Computed values

## K2WO4 [C2/m]
r²SCANh results
calculated lowest direct band-gap energy E_dir: 6.220 eV

## LiSbTi2S6 [R3, no. 146], +1.5% [0001] uniaxial strain
GW (G0W0 from PBE) results
calculated lowest direct band-gap energy E_dir: 1.454 eV

## In2SeS [P3m1, no. 156]
WC results
calculated lowest direct band-gap energy E_dir: 0.381 eV

## Mo2SeS3, sheet, +0.8% biaxial strain in its plane
HSE03 results
calculated lowest direct band-gap energy E_dir: 2.071 eV

## ReO3-type WO3, (001)-plane biaxial strain: +1%
HSE06 hybrid DFT results
calculated lowest direct band-gap energy E_dir: 2.605 eV
observed: unstrained WO3 (P21/c): smallest direct gap = 3.5 eV (direct optical gap, photoelectrochemical)

## In4GaAlN6 [Cm, no. 8]
HSE06@PBE results
calculated lowest direct band-gap energy E_dir: 1.244 eV

## PbMgS2 [R3m, no. 160]
HSE06@PBE results
calculated lowest direct band-gap energy E_dir: 2.339 eV

## LiAlS2 [P3m1, no. 156], (0001)-plane biaxial strain: -1.5%
GW (G0W0 from PBE) results
calculated lowest direct band-gap energy E_dir: 3.388 eV

## GePN3 [Amm2, no. 38]
PBE0@PBE results
calculated lowest direct band-gap energy E_dir: 3.083 eV

## M'-YTaO4, (010)-plane biaxial strain: -1%
DFT-LDA results
calculated lowest direct band-gap energy E_dir: 4.310 eV
observed: unstrained YTaO4 (C2/c): optical gap = 5.0 eV (single crystal, absorption edge from Tauc plots of polarized transmittance)

## Cu3NbSe2S2 [Cmm2, no. 35]
r2SCAN meta-GGA results
calculated lowest direct band-gap energy E_dir: 2.079 eV

## InGaAl2O6 [Cm]
PBE+D3(BJ) results
calculated lowest direct band-gap energy E_dir: 2.170 eV

## Na3CuI4 [R-3m, no. 166], under 2 GPa
DFT (PBEsol) results
calculated lowest direct band-gap energy E_dir: 1.907 eV

## HgZnS2 [P2, no. 3], +2.4% [001] uniaxial strain
r2SCAN meta-GGA results
calculated lowest direct band-gap energy E_dir: 0.795 eV

## LaYO3 [P3m1, no. 156]
GW (G0W0 from PBE) results
calculated lowest direct band-gap energy E_dir: 6.098 eV

## Ga3P2As [P3m1]
GW (G0W0 from PBE) results
calculated lowest direct band-gap energy E_dir: 1.809 eV

## Na3LiS4 [P-6m2, no. 187]
HSE06@PBE results
calculated lowest direct band-gap energy E_dir: 2.216 eV

## LiTaO3 [R-3c, no. 167], -0.75% [1-100] uniaxial strain
PW91 results
calculated lowest direct band-gap energy E_dir: 3.243 eV
observed: unstrained LiTaO3 (R3c): smallest direct gap = 4.9 eV (298 K)

## MgSnZn2O4 [P3m1, no. 156]
DFT (PBE) results
calculated lowest direct band-gap energy E_dir: 0.704 eV

## beta-InSe
HSE06 hybrid DFT results
calculated lowest direct band-gap energy E_dir: 1.159 eV
observed: band gap = 1.34 eV (as the energy of the lowest free exciton, at 17 K, by optical absorption, on a single crystal)

## Ga2TeSe [P-6m2, no. 187], -2.4% [11-20] uniaxial strain
r²SCAN+rVV10 results
calculated lowest direct band-gap energy E_dir: 0.721 eV
observed: GaTe0.5Se0.5 (alloy, monoclinic, C2/m): band gap = 1.8 eV (nanostructure, photoluminescence)

## SnSi3O8 [Immm]
BLYP results
calculated lowest direct band-gap energy E_dir: 3.026 eV

## CaMg2Sb2 [P-3m1, no. 164]
PBE0@PBE results
calculated lowest direct band-gap energy E_dir: 2.591 eV

## In3GaSe4 [P3m1, no. 156], +1% [0001] uniaxial strain
GW (G0W0 from PBE) results
calculated lowest direct band-gap energy E_dir: 1.091 eV

## 4H-ZnS [P63mc]
PBE+D3(BJ) results
calculated lowest direct band-gap energy E_dir: 2.412 eV
observed: band gap = 3.85 eV (4H)

## ideal beta-cristobalite GeO2
GW (G0W0 from PBEsol) results
calculated lowest direct band-gap energy E_dir: 6.093 eV
observed: GeO2 (rutile, P42/mnm): band gap = 4.68 eV

## GeSiO4 [P2]
DFT-LDA results
calculated lowest direct band-gap energy E_dir: 4.237 eV

## BaSrZr2O6 [P4/mmm, no. 123], under 1.5 GPa
HSE06@PBE results
calculated lowest direct band-gap energy E_dir: 5.191 eV

## NaLiNb2O6 [R3, no. 146]
DFT (PBEsol) results
calculated lowest direct band-gap energy E_dir: 3.205 eV

## Ga4PAs3 [Amm2, no. 38], keeping the In4PAs3 lattice
B3PW91 results
remark: doubtful: the run may have ended in a false, metastable or unconverged electronic or spin state
calculated lowest direct band-gap energy E_dir: 0.554 eV
observed: Ga4PAs3 (alloy, F-43m): band gap = 1.72 eV (film, photoluminescence)

## Sc2InAlN4 [P2/m], -1% biaxial strain in the (010) plane
DFT (PBE) results
calculated lowest direct band-gap energy E_dir: 1.486 eV

## SnPbGe2Se4 [Pm, no. 6], (001)-plane biaxial strain: +1.5%
HSE03 results
calculated lowest direct band-gap energy E_dir: 1.014 eV